[PBEsol] NaYPd10 (space group P6/mmm, no. 191): unit-cell parameter a = 5.212 Å, c = 8.785 Å, density ρ = 9.451 g/cm^3, average nearest-neighbor distance = 2.692 Å
[PBE] LiAuCu (space group Imma, no. 74): unit-cell parameter a = 4.919 Å, lattice constant b = 5.512 Å, c = 7.257 Å, density ρ = 9.028 g/cm^3, average nearest-neighbor distance = 2.669 Å
[PBEsol] Ti2SiGe (space group Pmmm, no. 47): unit-cell parameter a = 3.627 Å, lattice constant b = 3.767 Å, c = 4.348 Å, density ρ = 5.491 g/cm^3, average nearest-neighbor distance = 2.615 Å, distance from titanium to the closest atom in its first coordination shell = 2.615 Å
[r2SCAN] lepidocrocite (HFeO2) (space group Cmcm, no. 63), at p = 2.5 GPa (remark: not the ground state): unit-cell parameter a = 3.029 Å, c = 3.904 Å, distance from iron to the closest atom in its first coordination shell = 1.984 Å, longest Fe bond length in the first coordination shell = 2.081 Å [experimental value: HFeO2 (Cmcm): a = 3.06, b = 12.51, c = 3.87 Å (diffraction, on the paper's own axes)]
[PBE] theta-Al2O3, -1% isotropic strain within the (001) plane: unit-cell parameter a = 11.81 Å, lattice constant b = 2.912 Å, c = 5.698 Å, density ρ = 3.561 g/cm^3, average nearest-neighbor distance = 1.796 Å, distance from oxygen to the closest atom in its first coordination shell = 1.763 Å [experimental value: Al2O3 (C2/m): a = 11.854, b = 2.904, c = 5.622 Å (neutron powder diffraction, on the paper's own axes); unstrained Al2O3 (θ, C2/m): density = 3.56 g/cm³ (293 K)]
[PBEsol] In4Sb3I3 (space group P2/m, no. 10), -2.25% isotropic strain within the (001) plane: unit-cell parameter a = 7.124 Å, lattice constant b = 4.531 Å, c = 9.934 Å, density ρ = 6.242 g/cm^3, average nearest-neighbor distance = 2.909 Å, distance from iodine to the closest atom in its first coordination shell = 2.891 Å
[LDA] Ga5AlP5As (space group Cm, no. 8), +0.5% isotropic strain within the (001) plane: unit-cell parameter a = 13.01 Å, lattice constant b = 3.851 Å, c = 10.87 Å, density ρ = 4.107 g/cm^3, average nearest-neighbor distance = 2.302 Å, distance from aluminum to the closest atom in its first coordination shell = 2.377 Å
[r2SCAN] SnWO5 (space group Cm, no. 8), -0.75% isotropic strain within the (001) plane: unit-cell parameter a = 12.43 Å, lattice constant b = 7.106 Å
[r2SCAN] HgNI (space group P21/c), at 4 GPa: unit-cell parameter a = 5.982 Å, lattice constant b = 8.762 Å, c = 8.063 Å, density ρ = 6.916 g/cm^3, average nearest-neighbor distance = 2.181 Å, average I-site bond length (first coordination sphere) = 2.624 Å
[PBE+D3(BJ)] NaSb2NbO6 (space group P4mm), at 4 GPa: unit-cell parameter a = 3.814 Å, c = 9.472 Å, density ρ = 5.487 g/cm^3, average nearest-neighbor distance = 2.071 Å, longest Sb bond length in the first coordination shell = 2.243 Å, relative volume change = -4.393 %
[PBE] GaBAsSb (space group Pmm2, no. 25), +3% uniaxial strain parallel to [100]: unit-cell parameter a = 3.950 Å, lattice constant b = 3.881 Å, c = 5.607 Å, density ρ = 5.356 g/cm^3, average nearest-neighbor distance = 2.331 Å, distance from arsenic to the closest atom in its first coordination shell = 2.275 Å
[PBE+D3(BJ)] Fe2SeTe (space group P4/nmm, no. 129): unit-cell parameter a = 3.551 Å, c = 11.95 Å, density ρ = 7.014 g/cm^3, average nearest-neighbor distance = 2.429 Å, distance from iron to the closest atom in its first coordination shell = 2.386 Å, longest Fe bond length in the first coordination shell = 2.559 Å
[PBEsol] Rb2CrF6 (space group Fm-3m, no. 225): unit-cell parameter a = 8.469 Å, density ρ = 3.684 g/cm^3, average nearest-neighbor distance = 2.092 Å, distance from rubidium to the closest atom in its first coordination shell = 3.008 Å, longest Rb bond length in the first coordination shell = 3.008 Å [experimental value: a = 8.523 Å (diffraction)]
[LDA] SnSiO4 (space group C2, no. 5), +2% isotropic strain within the (010) plane: unit-cell parameter a = 5.266 Å, lattice constant b = 9.126 Å, c = 8.870 Å, density ρ = 3.285 g/cm^3, average nearest-neighbor distance = 1.690 Å, distance from tin to the closest atom in its first coordination shell = 1.903 Å
[rev-vdW-DF2] BiFeO3 (space group P4mm, no. 99), -0.8% isotropic strain within the (001) plane: unit-cell parameter a = 3.685 Å, c = 4.797 Å, density ρ = 7.976 g/cm^3, average nearest-neighbor distance = 1.993 Å, distance from oxygen to the closest atom in its first coordination shell = 1.858 Å, longest O bond length in the first coordination shell = 1.961 Å [experimental value: unstrained BiFeO3 (R3c): density = 8.37 g/cm³]
[PBEsol] NdMn2Si2 (space group I4/mmm, no. 139), +2% uniaxial strain parallel to [001]: unit-cell parameter a = 3.850 Å, c = 10.66 Å, density ρ = 6.519 g/cm^3, average nearest-neighbor distance = 2.485 Å, distance from manganese to the closest atom in its first coordination shell = 2.350 Å, longest Mn bond length in the first coordination shell = 2.350 Å [experimental value: unstrained NdMn2Si2 (I4/mmm): a = 4.008 Å (X-ray diffraction)]